Computed values

- RuAl2 (space group I4/mmm), neutral Al-on-Ru antisite, 27-atom cell, Al-rich: rev-vdW-DF2 (remark: doubtful: it includes the strain energy of another functional's geometry) defect formation energy 0.64 eV
- Ga2SeS (space group P63mc), sheet, 4 layers: revPBE+D3(BJ) (remark: doubtful) electron affinity 4.64 eV
- trigonal AlGa₂P₂Sb (space group No. 156), Ge on the P site (next to 1 Al and 3 Ga), 1 of 8 replaced: r2SCAN calculated widest gap near the Fermi level 0.462 eV, calculated gap between filled and empty levels 0.000 eV
- TiCo2Al (space group P4/mmm), (110) surface, 4.1 Å film: MACE-MPA-0 (machine-learned potential) surface energy 1.85 J/m2
- rhombohedral MgTe₂Zn (space group No. 160), (11-20) slab, slab thickness = 8.8 Å: PBEsol electron affinity 3.44 eV
- hexagonal ClCs₂PTi (space group No. 187), Se on the P site, 1 of 7 replaced: r2SCAN lattice constant a 4.330 Å, lattice constant c 11.62 Å, mean distance from the doped site to its 3 nearest neighbours 2.632 Å, change in volume per atom 1.321 %
- TaNbAsP (space group Imm2), (010) surface, 6.8 Å film: PBE work function 4.73 eV
- ZrSSe (space group P3m1), sheet, 1 layer: HSE06@PBE calculated smallest direct gap 2.316 eV
- t-hafnium dioxide, (100) slab, slab thickness = 5.4 Å: r2SCAN electron affinity 1.84 eV; vs experimental value: HfO2 (phase not stated): electron affinity 2.7 eV
- Ti4CrFe2Ni (space group R3m): PBE lattice constant a 4.227 Å, lattice constant c 20.57 Å, density 6.479 g/cm³, mean distance to the nearest neighbour 2.543 Å, shortest distance between two atoms 2.498 Å
- TaNb (space group Cmme), (010) surface, 9.4 Å film: optB88-vdW work function 4.86 eV
- hexagonal PtRu (space group No. 187), (11-20) slab, slab thickness = 9.6 Å: r2SCAN (remark: doubtful) density of states within about 0.2 eV of the Fermi level 1.426 states/eV per atom
- trigonal STeZn₂ (space group No. 156): Stillinger-Weber (force field) volume 24.3 Å³/atom
- trigonal AlAsGaSb (space group No. 156), (11-20) slab, slab thickness = 6.2 Å: LDA electron affinity 4.85 eV
- CoBi2SnO6 (space group R3), neutral O vacancy (site 2 of 2), 30-atom cell: HSE06 calculated gap between filled and empty levels 1.706 eV, net spin moment of the cell 9 μB, largest spin moment on one atom 2.719 μB
- monoclinic GeHfO₈SiZr (space group No. 6): PBE calculated band gap 2.32 eV
- InN (space group F-43m): PBE volume 16.1 Å³/atom; vs experimental value: InN (P63mc): volume 15.39 Å³/atom (diffraction)
- 3R-molybdenum(IV) sulfide (space group No. 160): PET-OMat-S+D3(BJ) (machine-learned potential) volume 17.5 Å³/atom; vs experimental value: volume 17.68 Å³/atom (diffraction)
- RhAl3 (space group Pm-3m), (111) surface, 8.9 Å film: PBE (remark: doubtful: it includes the strain energy of another functional's geometry) surface energy 0.66 J/m2
- trigonal Al₂C₂HfNb₃ (space group No. 156), neutral vacancy on the Al sublattice (next to 6 Al and 6 Nb), pure-element reservoirs, 32-atom supercell: rev-vdW-DF2 (remark: doubtful: it includes the strain energy of another functional's geometry) defect formation energy 3.14 eV
- orthorhombic O₈PbSn₃ (space group No. 65), (010) slab, slab thickness = 10.3 Å: HSE06@PBE calculated smallest direct gap 1.474 eV
- trigonal Br₂TiZr (space group No. 156), ultrathin sheet, 1 layer thick: PBE+D3(BJ) mean distance to the nearest neighbour 2.688 Å, height between the outermost atoms 6.066 Å, lattice constant a 3.341 Å
- AlB2-type yttrium diboride (space group No. 191), (11-20) slab, slab thickness = 11.5 Å: r2SCAN work function 2.94 eV
- wurtzite aluminium nitride: PBE lattice constant a 3.132 Å, lattice constant c 5.024 Å, density 3.190 g/cm³, mean distance to the nearest neighbour 1.904 Å, mean distance from Al to its 4 nearest neighbours 1.907 Å; vs experimental value: a = 3.112 Å (wurtzite, 300 K), density 3.3 g/cm³ (ceramic, 99% purity)
- monoclinic Ge₄Se₃Sn₂Te₃ (space group No. 8): SevenNet-l3i5 (machine-learned potential) transverse speed of sound in a polycrystal 1.467 km/s, elastic Debye temperature 161.2 K
- trigonal Hg₂SeTe (space group No. 156), (11-20) slab, slab thickness = 9.1 Å: PBE calculated band gap 0.73 eV
- Pt2GeSi (space group P21/m), (010) surface, 5.5 Å film: PBEsol work function 4.83 eV
- monoclinic Ag₄GePb₂S₈Si (space group No. 5): r2SCAN (remark: doubtful: it includes the strain energy of another functional's geometry) energy of mixing from Ag2PbGeS4 and Ag2PbSiS4 in the Aem2 structure -0.284 meV/atom
- Janus SSeSn (space group No. 156), ultrathin sheet, 2-layer stack: PET-OMat-S+D3(BJ) (machine-learned potential) cleavage energy 0.36 J/m2
- InAl2P2As (space group P3m1), (11-20) surface, 8.0 Å film: PBE0@PBE electron affinity 3.61 eV
- rhombohedral AlInS₃ (space group No. 148): PBE+D3 (remark: doubtful: it includes the strain energy of another functional's geometry) energy of formation -0.89 eV/atom
- GaB6As (space group C2), neutral B vacancy (site 12 of 12), 32-atom cell: r2SCAN density of states within about 0.4 eV of the Fermi level 0.094 states/eV per atom